SevenNet-l3i5 (machine-learned potential) gives Hf8C5 [R-3m] a C44 of 79.83 GPa, a Hill-averaged Poisson ratio of 0.280, a longitudinal wave velocity of the polycrystalline aggregate of 4.787 km/s, a transverse sound velocity vt of the polycrystalline aggregate of 2.645 km/s and a Debye characteristic temperature from elastic data of 351.8 K.
PET-OMAD-S (machine-learned potential) gives Ta2S5 [I4/mmm, tetragonal] a lowest zone-center optical phonon frequency (negative if imaginary) of -66.62 cm-1.
revTPSS gives LuPb2TaO6 [P4/mmm, tetragonal] (remark: doubtful: it includes the strain energy of another functional's geometry) a formation energy from the elements of -2.29 eV per atom.
revTPSS gives LiAgSe [P4/nmm] (+2% biaxial strain in the (001) plane) a mean atomic volume of 17.9 Å^3/atom.
r2SCAN meta-GGA predicts that CaMnSi [P4/nmm, tetragonal] (+1.5% strain along [001], no Poisson relaxation) has a density of electronic states g(E) within roughly 0.2 eV on either side of the Fermi level of 0.635 states/eV per atom, a spin polarisation in the vicinity of the Fermi level of -42.58 % and a maximum site-projected spin moment of 2.614 Bohr magnetons. Experiment gives unstrained CaMnSi (P4/nmm) an ordered moment of 3.3 μB (for Mn, roughly, by neutron diffraction).
PET-OMat-S (machine-learned potential) predicts that a sheet of Bi2Se3 has a lowest zone-center optical phonon frequency (negative if imaginary) of 37.38 cm-1.
rev-vdW-DF2 predicts that SnReSe4 [P-3m1, trigonal] (at 1 GPa) has a dilatation ΔV/V of -2.461 %.
LAK predicts that ordered Mg0.75Zn0.25O [R3m, rhombohedral] (remark: doubtful: it includes the strain energy of another functional's geometry) has a formation energy from the elements of -2.60 eV per atom.
r2SCAN meta-GGA predicts that ordered In0.5Ga0.5AlSe3 [Cm, monoclinic] ((001) in-plane biaxial strain of +1.2%) has an elastic strain energy of 1.970 meV per atom and a half-trace of the in-plane stress tensor (compression negative) of 0.968 GPa.
HSE06 hybrid DFT gives MgCr4Se8 [R3m, rhombohedral] (lattice fixed to that of MgCr4S8) a calculated Eg of 0.00 eV.
RPBE gives ordered Ba2AsCl0.2Br0.8 [R-3m, rhombohedral] an effective mass of electrons of 0.44 m_0.
GGA-PBEsol gives In3Ga3Sb2As4 [Pm, monoclinic] a calculated Eg of 0.00 eV.
PET-MAD-S 1.6 (machine-learned potential) gives K2Au3 [Immm, orthorhombic] ((001) in-plane biaxial strain of +2.4%) an elastic strain energy of 11.04 meV per atom and a half-trace of the in-plane stress tensor (compression negative) of 2.576 GPa.
GGA-PBE gives Ti2NbVSi4 [Pmmm, orthorhombic] a mean atomic volume of 14.5 Å^3/atom.
CHGNet 0.3.0 (machine-learned potential) gives NaSbTe2 [R-3m, rhombohedral] a lowest zone-center optical phonon frequency (negative if imaginary) of 37.09 cm-1.
PET-OMat-S+D3(BJ) (machine-learned potential) predicts that K2NiAs2 [Cmcm, orthorhombic] ((100) in-plane biaxial strain of -1.2%) has a mean atomic volume of 24.7 Å^3/atom. In experiments on unstrained K2NiAs2 (Cmcm), the volume is 26.32 Å³/atom (diffraction).
SCAN gives Ga2NAs [P3m1, trigonal] ((10-10) in-plane biaxial strain of +1%) a density of electronic states g(E) within roughly 0.2 eV on either side of the Fermi level of 0.138 states/eV per atom.
rVV10 predicts that ordered MoS0.25Se1.75 [Pm, monoclinic] (uniaxial strain ε = +2% along [100]) has an effective mass of electrons of 0.80 m_0.
GGA-PBE predicts that CaZrO3 [Cm, monoclinic] ((010) in-plane biaxial strain of -1.6%) (remark: doubtful) has a directional harmonic mean hole mass ⟨1/mh*⟩⁻¹ of 2.872 m_0.
HSE06@PBE gives wurtzite GaAs [P63mc] (-0.75% uniaxial strain along [0001]) a calculated direct gap Eg,dir of 1.198 eV. As measured, unstrained GaAs (cubic, F-43m) has a band gap of 1.4 eV (298 K).
GGA-PBEsol predicts that a sheet of ZnAl2Se4 (lattice fixed to that of ZnAl2S4) has a calculated direct gap Eg,dir of 1.004 eV.
GGA-PBEsol gives LiBi6Se8 [R-3, rhombohedral] a density of electronic states g(E) within roughly 0.4 eV on either side of the Fermi level of 0.413 states/eV per atom.
DFT-LDA predicts that ordered Sn0.5Ge0.5Se [Cmc21, orthorhombic] ((100) in-plane biaxial strain of +2.4%) has a calculated Eg of 0.28 eV.
HSE03 predicts that Cd2SnMgO4 [P4mm, tetragonal] (at 2.5 GPa) has a calculated Eg of 0.95 eV.
AM05 gives K2TaSbO6 [Fm-3m, cubic] (remark: doubtful) a directional harmonic mean hole mass ⟨1/mh*⟩⁻¹ of 1.378 m_0.
revPBE gives ordered Ge2.5Sn0.5N4 [Pm, monoclinic] a formation energy from the elements of 0.23 eV per atom.
r2SCAN meta-GGA predicts that ordered Hf0.25Ti0.75O2 [Cmmm, orthorhombic] (uniaxial strain ε = +1% along [100]) has a calculated direct gap Eg,dir of 2.424 eV.
DFT-LDA predicts that MnZn [Pm-3m] has a magnetization M of 1.35 Bohr magnetons per atom.
MACE-MPA-0 (machine-learned potential) predicts that ordered GaP0.25As0.375Sb0.375 [P3m1, trigonal] has a C44 of 26.06 GPa, a Hill-averaged Poisson ratio of 0.281, a Vickers hardness (empirical model) of 4.431 GPa, a longitudinal wave velocity of the polycrystalline aggregate of 4.404 km/s, a transverse sound velocity vt of the polycrystalline aggregate of 2.430 km/s and a Debye characteristic temperature from elastic data of 274.7 K.
GGA-PBE predicts that Ba2FeNbO6 [Amm2] (-0.8% biaxial strain in the (001) plane) has a lattice constant a of 8.354 angstrom, a b lattice parameter of 5.660 angstrom, a unit cell dimension c of 5.726 angstrom, a density of 6.370 g/cm³, a mean nearest-neighbor separation of 2.152 angstrom and a shortest bond length from Nb to its first coordination sphere of 1.969 angstrom.
GGA-PBEsol gives NaBiHf2O6 [P4/mmm, tetragonal] (remark: doubtful) a directional harmonic mean hole mass ⟨1/mh*⟩⁻¹ of 1.622 m_0.
TPSS predicts that AgIn2Sn2 [Fmm2, orthorhombic] (at 4 GPa) has a density of electronic states g(E) within roughly 0.2 eV on either side of the Fermi level of 0.436 states/eV per atom.